Calculated properties

With DFT-PBEsol, we obtain for lead substituting for tin in manganese zinc tin oxide MnZnSnO4 (Imma, orthorhombic) (1-in-4 replacement) an a of 6.066 angstrom, a unit-cell edge length b of 6.427 angstrom, a lattice constant c of 8.643 angstrom, a mean dopant–neighbour distance over the 6 closest atoms of 2.412 angstrom and a volumetric strain based on volume per atom of 0.858 %. With DFT-r2SCAN, we obtain for Pd6CuBi intermetallic (P4/mmm, tetragonal) an a of 4.035 angstrom and a lattice constant c of 7.706 angstrom. Calculations on K2PuCl6 (C2/m) with DFT-PBEsol yield an a of 12.62 angstrom, a unit-cell edge length b of 7.158 angstrom, a lattice constant c of 7.363 angstrom, a density of 3.289 g/cm³, a mean nearest-neighbour distance of 2.691 angstrom and an angle β between the conventional lattice vectors a and c of 125.7 °. Measurements on it find b = 7.611 Å (powder X-ray diffraction, on the paper's own axes). With DFT-r2SCAN, we obtain for Zr2V3W intermetallic (R-3m, rhombohedral) an a of 5.334 angstrom and a lattice constant c of 12.39 angstrom. With DFT-HSE06, we obtain for iron substituting for zinc in sanmartinite (ZnWO4) (1-in-4 replacement) an a of 4.704 angstrom, a unit-cell edge length b of 5.744 angstrom, a lattice constant c of 4.921 angstrom, a mean dopant–neighbour distance over the 6 closest atoms of 2.126 angstrom and a volumetric strain based on volume per atom of 0.319 %. Calculations on a (001) surface slab of Ti3Ni intermetallic (≈8-Å-thick layer) with DFT-PBEsol yield an a of 6.358 angstrom, a unit-cell edge length b of 9.144 angstrom, a mean nearest-neighbour distance of 2.444 angstrom and a distance between the outermost atomic planes of 6.132 angstrom. With r2SCAN+rVV10, we obtain for the tin platinum selenide SnPtSe4 (P-3m1, trigonal) an a of 3.773 angstrom and a lattice constant c of 11.63 angstrom. With r2SCAN+rVV10, we obtain for CdI2-type SnSe2 an a of 3.829 angstrom and a lattice constant c of 6.235 angstrom. Experiment gives it a = 3.81, c = 6.133 Å (hexagonal layered, powder X-ray diffraction). With DFT-r2SCAN, we obtain for Sc4GeN3 (P63/mmc, hexagonal) an a of 3.211 angstrom and a lattice constant c of 23.88 angstrom. Calculations on the vanadium titanium oxide V2TiO5 (Cmcm, orthorhombic) with DFT-HSE06 yield an a of 3.723 angstrom, a unit-cell edge length b of 9.912 angstrom, a lattice constant c of 9.830 angstrom, a density of 4.207 g/cm³, a mean nearest-neighbour distance of 1.918 angstrom and a min. internuclear distance of 1.857 angstrom. When V2TiO5 (berdesinskiite, C2/c) is measured, the density is 4.536 g/cm³ (from X-ray cell). With DFT-r2SCAN, we obtain for Ge2Si5 (Cm, monoclinic) an a of 6.736 angstrom, a unit-cell edge length b of 3.889 angstrom and a lattice constant c of 22.33 angstrom. Calculations on lead substituting for copper in delafossite CuAlO2 (R-3m, rhombohedral) (6.25% Pb substitution) with DFT-r2SCAN yield an a of 2.849 angstrom, a lattice constant c of 17.20 angstrom, a mean dopant–neighbour distance over the 2 closest atoms of 2.234 angstrom and a volumetric strain based on volume per atom of 1.794 %.